DFT results

YIrZn in Cmcm | DFT-r2SCAN | computed band-gap energy 0.00 eV
(11-20) ordered Cd0.4Zn0.6Se surface in R3m, 4.1 Å film | WC | ionization potential 5.98 eV
Pb3S2Te in P-1, Br substituting for Te, 1 in 4 | DFT-PBEsol | computed electronic gap between occupied and empty levels 0.000 eV
Cs2SCl4Br2 in I4/mmm | r2SCAN+D3(BJ)+SOC | formation energy -1.27 eV per atom
GaSnTe in R-3m, ultrathin sheet, 1 layer | r2SCAN+D3(BJ) | vacuum work function 4.37 eV
CaY2As2 in P4/mbm, (100) surface, 3.9 Å film | DFT-HSE06 (remark: doubtful: this k-mesh is coarse for a metal) | vacuum work function 3.20 eV
SrGeSe3 in C2/m | DFT-r2SCAN | computed largest energy gap near the Fermi level 1.487 eV | computed electronic gap between occupied and empty levels 1.487 eV
Cs2AgCoI2Cl4 in C2/m | DFT-HSE06 | average volume per atom 35.0 Å³/atom
(11-20) RbErO2 surface in R-3m, 6.9 Å film | DFT-PBEsol | electron affinity 2.28 eV
(10-11) Rh2Co3 surface in R-3m, 11.2 Å film | DFT-r2SCAN | E_surf 2.35 J/m²
Zr2TiS3Se3, Sn substituting for Zr (next to 3 S and 3 Se) in a sheet, 1 in 6 | DFT-r2SCAN | substitution energy E_sub 4.12 eV
Ca2Zn7In in P-4m2 | PET-MAD-S 1.6 (machine-learned potential) | formation energy -0.29 eV per atom
monoclinic yttrium oxide in C2/m | WC | computed largest energy gap near the Fermi level 3.946 eV | computed electronic gap between occupied and empty levels 3.946 eV; vs experimental value: Y2O3 (bixbyite, Ia-3): band gap = 5.5 eV
InGaAl4As6 in P3m1, neutral As vacancy (site 3 of 6), 48-atom cell, from the pure elements | r2SCAN+D3(BJ) | E_f 4.43 eV
CuAlSSe in Ama2 | PET-MAD-S 1.6 (machine-learned potential) | formation energy -0.81 eV per atom
NbW2ReSe8 in Imm2, neutral Se vacancy (V_Se) (site 2 of 4), 24-atom cell, from the pure elements | r2SCAN+D3(BJ) | E_f 3.10 eV
tellurantimony (antimony telluride), Li-on-Sb substitution (Li_Sb), 1 in 14 | r2SCAN+D3(BJ) | substitution energy E_sub -1.04 eV
ZrVGe in I4/mmm, (001) surface, 7.2 Å film | DFT-r2SCAN | vacuum work function 3.00 eV
MgSn2 in C2/m, (110) surface, 9.2 Å film | DFT (LDA) | vacuum work function 4.01 eV
CaSn2S5 in Pmmn, neutral Ca vacancy (V_Ca), 32-atom cell | r2SCAN+D3(BJ) | net spin magnetisation per cell 2 Bohr magnetons | highest spin moment of any atom 0.355 Bohr magnetons
Hf2Ge in I4/mcm, La-on-Hf substitution (La_Hf), 1 in 16 | vdW-DF3-opt2 (remark: doubtful: it includes the strain energy of another functional's geometry) | substitution energy E_sub 1.61 eV
(101) CuInSn surface in P4_2/mmc, 3.6 Å film | vdW-DF-cx | vacuum work function 4.03 eV
ScMnF5 in C2/c, neutral Cu interstitial (Cu_i), 28-atom cell, from the pure elements | DFT-HSE06 (remark: doubtful: it includes the strain energy of another functional's geometry) | E_f 3.10 eV
(101) Ba3Mg2 surface in P4/mmm, 4.2 Å film | DFT (LDA) | density of states within about 0.2 eV of the Fermi energy 1.189 states/eV per atom